Within DFT (r2SCAN), wurtzite CdSe (space group P63mc) (-1.5% uniaxial strain along [11-20]) is found to have a volume of 28.7 Å³/atom. Experiment gives unstrained CdSe (P63mc) a volume of 28.05 Å³/atom (diffraction).
half-Heusler LaPtBi (space group F-43m) was studied in DFT (PBEsol), where its volume equals 26.9 Å³/atom.
HfTiMoCo (space group P4mm) was studied in r2SCAN+rVV10, where its density of states within about 0.2 eV of the Fermi level equals 0.818 states/eV per atom, its mean Fermi velocity equals 3.879 10⁵ m/s, its spin polarisation near the Fermi level equals -1.14 % and its largest spin moment on one atom equals 1.212 μB.
ZnAl2Se4 (space group P-42m, tetragonal) was studied in DFT (PBEsol), where its formation energy equals -0.79 eV/atom.
Pd2Si (space group R-3m) was studied in MS1, where its density of states within about 0.2 eV of the Fermi level equals 0.236 states/eV per atom and its energy relative to the P-62m structure equals 97.73 meV/atom.
Au2CrO2 (space group P-3m1, trigonal) (ε_biax = +1% in the (0001) plane) was studied in r2SCAN+SOC (remark: doubtful: the k-mesh, or the interpolation on it, may be too coarse), where its magnetic moment equals 0.54 μB/atom.
CuAg (space group Pmmn, orthorhombic) was studied in DFT (PBEsol), where its bulk modulus equals 135 GPa.
Cd2ZnS2Te (space group Imm2, orthorhombic) was studied in GW (G0W0 from PBEsol), where its computed band gap equals 1.16 eV.
SrPdPt3Ag (space group R3m, rhombohedral) was studied in PET-OMAD-S (machine-learned potential), where its shear modulus (Hill average) equals 58.45 GPa, its Young's modulus (Hill average) equals 154.3 GPa, its highest zone-centre vibration of the computed cell equals 250.5 cm⁻¹, its energy of mixing from SrPd4Ag and SrPt4Ag in the F-43m structure equals -3.505 meV/atom, its Poisson's ratio (Hill average) equals 0.320 and its longitudinal speed of sound in a polycrystal equals 4.019 km/s.
Within r2SCAN+SOC, Ca2SeF2 (space group I4/mmm, tetragonal) is found to have a hole mass (harmonic mean over directions) of 0.717 m_e.
α-N (space group Pa-3, cubic) (pressurized to 4.5 GPa) was studied in PBEsol+D3(BJ) (remark: without LO-TO splitting), where its highest zone-center phonon equals 2373 cm-1. As measured, N2 (Pa-3) at ambient pressure has a highest zone-centre phonon of 2328 cm⁻¹ (Raman).
ZrNbAl4 (space group F-43m, cubic) (ε_biax = +1% in the (001) plane) was studied in DFT (r2SCAN), where its density of states within about 0.2 eV of the Fermi level equals 0.369 states/eV per atom, its energy relative to the unstrained cell equals 3.192 meV/atom and its mean in-plane stress, positive in tension equals 3.003 GPa.